Computed values

compound & space group & case & method & atomic volume [Å^3/atom] & experimental value \\
\hline
LaLuCu$_{2}$O$_{2}$Te$_{2}$ & #99 & - & hybrid DFT (HSE06) & 19 & - \\
Mg5S3SeTe & R3m & - & DFT-PBEsol & 25 & - \\
BeHgS2 & Cm & +0.75% biaxial strain in the (001) plane & DFT (r2SCAN) & 19 & - \\
MoBr6 & R-3 & - & DFT (LDA) & 26 & - \\
Ni$_{2}$B & #12 & - & DFT-PBEsol & 9 & Ni2B (I4/mcm): volume 8.82 Å³/atom (diffraction) \\
Ru$_{3}$Pt$_{2}$Ni & #123 & - & hybrid DFT (HSE06) & 13 & - \\
Sr$_{3}$Zn$_{3}$BiAs$_{2}$H$_{3}$ & #146 & at 2.5 GPa & PET-OMat-S (machine-learned potential) & 19 & - \\
Ba2BiTaO6 & R-3 & - & PET-MAD-S 1.6 (machine-learned potential) & 16 & - \\
InGa2 & R-3m & - & hybrid DFT (HSE06) & 23 & - \\
La$_{3}$CuSiSe$_{7}$ & #173 & - & HISS+SOC & 25 & - \\
Al2BP2As & P3m1 & - & rMS-RPBEl & 19 & - \\
K$_{2}$MgTiTe$_{4}$ & #121 & - & DFT-PBEsol & 32 & - \\
TbSCl & #129 & - & DFT-PBEsol & 20 & - \\
TlMgYCl$_{6}$ & #149 & - & DFT (r2SCAN) & 30 & - \\
MoI$_{6}$ & #148 & at 8 GPa & DFT (LDA) & 27 & - \\
CsInBr$_{3}$ & #44 & -3% biaxial strain in the (001) plane & DFT-PBEsol & 41 & - \\